Calculated properties

rock salt silver chloride [Fm-3m], +0.5% (001) biaxial strain
functional: PBEsol+D3(BJ)
calculated smallest direct gap: 3.337 eV
observed: unstrained AgCl (Fm-3m): smallest direct gap 5.15 eV

InScAl2O6 [P2_1/c], +0.5% (001) biaxial strain
functional: HSE06
calculated smallest direct gap: 3.401 eV

Cd6S3Se2Te [Cm], +0.5% [100] uniaxial strain
functional: PBEsol+D3(BJ)
calculated smallest direct gap: 0.357 eV

ordered W0.5Mo0.5S1.5Se0.5, 2D sheet
functional: r2SCAN
calculated smallest direct gap: 1.777 eV

BiTaO4 [Cmc21], +1.5% uniaxial strain along [100]
functional: HSE06@PBE
calculated smallest direct gap: 4.644 eV
observed: unstrained BiTaO4 (P-1): band gap 3.06 eV (powder, UV-vis diffuse reflectance)

Cu2ZnHfSe4 [I-4]
functional: PBEsol
calculated smallest direct gap: 1.356 eV

ordered In0.5Sc0.25Al0.25N [R3m], in the Y2ScAlN4 lattice
functional: PBE
calculated smallest direct gap: 1.220 eV

ordered GaP0.25As0.75 [P3m1], pressurized to 3 GPa
functional: TASK
calculated smallest direct gap: 1.643 eV
observed: GaP0.25As0.75 (alloy, F-43m): band gap 1.72 eV (film, photoluminescence)